Computed values

compound & space group & system & method & remark & enthalpy of formation [eV/atom] & measured \\
\hline
HfSeTe & P-3m1 & - & PBE+D3(BJ) & - & -0.92 & - \\
ordered AgIn$_{0.5}$Al$_{1.5}$ & Fmm2 & - & MACE-MPA-0 (machine-learned potential) & - & 0.06 & - \\
WSiGe & P3$_2$12 & - & MACE-MPA-0 (machine-learned potential) & - & -0.07 & - \\
RbKO & P4/nmm & - & revPBE+D3(BJ) & - & -0.97 & - \\
Na$_4$Tl$_2$Cr$_2$O$_7$ & P2/c & - & PBE+U & - & -1.71 & - \\
tetragonal GeO$_2$ & - & TiO2 (rutile) type input geometry & MACE-MPA-0 (machine-learned potential) & - & -1.78 & formation enthalpy -138.6 kcal/mol (tetragonal, 298 K) \\
Zr$_2$Ag & I4/mmm & - & r²SCAN & doubtful: it includes the strain energy of another functional's geometry & -0.11 & - \\
VMoN$_2$ & P3m1 & - & AM05 & doubtful: it includes the strain energy of another functional's geometry & -1.07 & - \\
LiCrMn3O8 & P-1 & - & GGA-PBE & doubtful: it includes the strain energy of another functional's geometry & -1.83 & - \\
sinoite (Si$_2$N$_2$O) & - & - & PW91 & - & -1.68 & formation enthalpy -888 kJ/mol (powder, 298.15 K, Knudsen-cell mass spectrometry) \\
YReFe$_2$Si$_2$ & Cmmm & - & GGA-PBE & - & -0.46 & - \\
MgHfTiO$_5$ & Amm2 & - & GGA-PBEsol & - & -3.26 & - \\